With PBE0@PBE, we obtain for the (010) facet of Al3GaAs3Sb (Cm) (10.2 Å film) a theoretical band gap of 1.84 eV. With HSE06@PBE, we obtain for the (100) surface of beta-GaAlO3 (C2/m) (17.7 Å film) a theoretical band gap of 4.76 eV. As measured, GaAlO3 (alloy, R-3c) has a band gap of 6.45 eV (film, XPS energy-loss onset). With HSE06@PBE, we obtain for YGaInN3 (Cc) a theoretical band gap of 2.62 eV. Calculations on the (010) facet of β-AlNaO2 (7.1 Å film) with PBEsol yield a theoretical band gap of 2.94 eV. Calculations on HfSi3O8 (C2) with PBE yield a theoretical band gap of 5.11 eV. Calculations on tantalum niobium oxide (TaNbO5) (Cm) with GW (G₀W₀@PBE) yield a theoretical band gap of 4.41 eV. Calculations on the (11-20) surface of NbMoN2 (P-6m2) (8.8 Å film) with PW91 yield a theoretical band gap of 0.00 eV. With HSEsol, we obtain for the (111) surface of Cs2SnCl6 (Fm-3m) (11.5 Å film) a theoretical band gap of 4.06 eV. In experiments on bulk Cs2SnCl6 (Fm-3m), the optical gap is 4.39 eV (powder, UV-vis absorption edge). With PBEsol, we obtain for the (110) facet of sodium copper fluoride (Na3Cu2F5) (I4/mmm) (4.8 Å film) a theoretical band gap of 0.98 eV. With PBE+D3(BJ), we obtain for indium gallium antimonide (InGaSb2) (C2) a theoretical band gap of 0.00 eV. Experimentally, Ga0.5In0.5Sb (alloy, F-43m) has a band gap of 0.34 eV. With HSE03, we obtain for GeSiO4 (Cmmm) a theoretical band gap of 4.84 eV. With PBEsol, we obtain for a (001) slab of Au-Sn compound AuSn4 (about 10 Å thick, with Bi for the outermost Sn) a theoretical band gap of 0.00 eV. With PBEsol, we obtain for the (110) facet of magnesium zinc oxide (MgZn4O5) (I4/mmm) (4.3 Å film) a theoretical band gap of 1.10 eV. As measured, Mg0.2Zn0.8O (wurtzite, P63mc) has a band gap of 3.58 eV (film, 300 K, UV-Vis transmittance and reflectance). Calculations on an ultrathin sheet of SnGeSeTe (Pm) (2 layers) with rev-vdW-DF2 (remark: doubtful: the gap is so narrow that the bands may be crossed or inverted) yield a theoretical band gap of 0.08 eV. Calculations on the (001) surface of LiAgF4 (P21/c) (12.1 Å film) with rev-vdW-DF2 yield a theoretical band gap of 0.59 eV. Calculations on the (110) facet of Na4H3F (P4/mmm) (7.1 Å film) with HSE06@PBE yield a theoretical band gap of 4.30 eV. Calculations on AlBN2 (R3m) with r2SCAN yield a theoretical band gap of 3.70 eV. Calculations on the (110) facet of In-Sn compound InSn (P4/mmm) (9.4 Å film) with PBEsol yield a theoretical band gap of 0.00 eV. When bulk InSn (phase not stated) is measured, the band gap is 0 eV (a metal, no gap). With PBEsol, we obtain for an ultrathin sheet of 3R-NbSe2 (3 layers) a theoretical band gap of 0.00 eV. In experiments on bulk NbSe2 (P63/mmc), the band gap is 0 eV (a metal, no gap). With RPBE, we obtain for gallium aluminum phosphide (Ga2AlP3) (I-4m2) a theoretical band gap of 1.72 eV. Calculations on the (100) facet of Ca-Au-Mg compound Ca6AuMg (C2/m) (11.8 Å film) with PBE yield a theoretical band gap of 0.00 eV. Calculations on the (10-10) facet of 4H-SiC (5.4 Å film, hydrogen-capped) with HSE06@PBE yield a theoretical band gap of 4.21 eV. When bulk SiC (4H, P63mc) is measured, the band gap is 3.23 eV (indirect). With PBE, we obtain for CdGeFe4O8 (F-43m) a theoretical band gap of 0.00 eV. Calculations on the (11-20) facet of strontium nitride (Sr2N) (R-3m) (3.8 Å film) with PBEsol yield a theoretical band gap of 0.00 eV.